Calculated properties

Task: estimate the PET-OMat-S (machine-learned potential) result for trigonal InBNP [No. 156].
Answer: elastic constant C44 42.40 GPa

Q: What does DFT (r2SCAN) give for ScLuAl2O6 [I-42m]?
A: The cell volume per atom is 9.6 Å³/atom.

Q: What does DFT-PBE give for a two-dimensional structure of TiSe2 (titanium selenide)?
A: The WF is 5.33 eV.

Task: estimate the revPBE result for fcc Li.
Answer: average DOS within approximately ±0.2 eV of the Fermi level 0.499 states/eV per atom, ⟨v_F⟩ 8.037 10⁵ m/s, Drude plasma energy ħω_p averaged over directions 6.590 eV and directionally averaged resistivity–mean free path product 9.611 10⁻¹⁶ Ω m²
Experimentally, Li (Im-3m) has a plasma energy of 6.4 eV (Drude fit to optical data).

Task: estimate the PET-OMat-S (machine-learned potential) result for orthorhombic Mg3AsBi [No. 67].
Answer: cell volume per atom 27.5 Å³/atom

Task: estimate the DFT (LDA) result for rhombohedral Pb2SnMg2S5 (lead tin magnesium sulfide) [No. 160].
Answer: cell volume per atom 21.8 Å³/atom

Q: What does PET-MAD-S 1.6 (machine-learned potential) give for Sn2SSe [R-3m]?
A: The cell volume per atom is 26.0 Å³/atom.

Task: estimate the PBE0 result for monoclinic GeSiO4 [No. 5].
Answer: theoretical smallest valence-to-conduction band gap at the same k-point 6.693 eV